Computed values

formula	symmetry	case	functional	theoretical band-gap energy [eV]	experiment
BaAl2B2O7	R32, #155	-	GGA-PBEsol	4.62	optical gap = 6.19 eV
cubic diamond (carbon)	-	(111) surface plane, 22.6 Å film, hydrogen-capped	r2SCAN+rVV10	2.88	bulk C (diamond, Fd-3m): band gap = 5.5 eV
4H-Ge	P63/mmc	(10-10) surface, 13.9 Å film, hydrogen-capped	DFT-LDA	0.52	-
Na4SeSO8	F222	-	r2SCAN meta-GGA	4.64	-
BaPbHf2O6	I-42m, #121	-	optB86b-vdW	3.35	-
cadmium chloride	R-3m, #166	isolated sheet, 3 layers	HSE06 hybrid DFT	4.85	bulk CdCl2 (R-3m): band gap = 6.4 eV (single crystal, near-normal-incidence reflectance)
MgHgSeTe	R3m	-	HSE06@PBE	0.95	-
vacancy-ordered double perovskite Rb2SnBr6	Fm-3m	(111) surface, 6.4 Å film	HSE06 hybrid DFT	2.77	-